Computed values

At the r²SCAN level, CdZrF₆ (space group #225) (16 GPa) (remark: without LO-TO splitting) shows a highest zone-center phonon of 795 cm-1.

According to PBEsol, Ba₂Ag₅LaSe₅S (space group #8) (-1% (010) biaxial strain) (remark: without LO-TO splitting) has a highest zone-center phonon of 237 cm-1.

At the PBEsol level, MoAlB4 (space group P6/mmm) (-2.4% uniaxial strain along [1-100], other dimensions held) (remark: without LO-TO splitting) shows a highest zone-center phonon of 961 cm-1.

At the r²SCAN level, Ba₂LaAsO₆ (space group #225) (remark: without LO-TO splitting) shows a highest zone-center phonon of 742 cm-1.

Measurements on unstrained SiS2 (bulk chain structure of edge-sharing tetrahedra, Ibam) find a highest zone-centre phonon of 630 cm⁻¹ (Raman). According to HSE06+D3, orthorhombic SiS₂ (uniaxial strain ε = +3% along [100]) (remark: without LO-TO splitting) has a highest zone-center phonon of 637 cm-1.

At the PBEsol level, ordered Al₀.₆Ga₀.₄P₀.₂As₀.₈ (space group #44) (0.5 GPa) (remark: without LO-TO splitting) shows a highest zone-center phonon of 418 cm-1.

According to PBEsol, Na₂ScInCl₆ (space group #146) (remark: without LO-TO splitting) has a highest zone-center phonon of 277 cm-1.

According to N12, HfSn₂O₆ (space group #162) (under uniaxial strain of +2.4% in the [0001] direction, other dimensions fixed) (remark: without LO-TO splitting) has a highest zone-center phonon of 692 cm-1.

At the r2SCAN+rVV10 level, Zn2SeTe (space group R3m) (remark: without LO-TO splitting) shows a highest zone-center phonon of 238 cm-1.

At the PBEsol level, L12 TiCo₃ (space group #221) (-1.2% (110) biaxial strain) (remark: doubtful: the cells may be in different spin or electronic states, so their differences needn't come from the stated change; without LO-TO splitting) shows a highest zone-center phonon of 298 cm-1.

According to r2SCAN+D4, Mg₂KInS₄ (space group #121) (cell parameters taken from Mg₂AgInS₄) (remark: without LO-TO splitting) has a highest zone-center phonon of 405 cm-1.

According to MACE-MPA-0 (machine-learned potential), CuAlSe₂ (space group #84) (biaxially strained by +2.25% in the (001) plane, cell otherwise fixed) (remark: without LO-TO splitting) has a highest zone-center phonon of 394 cm-1.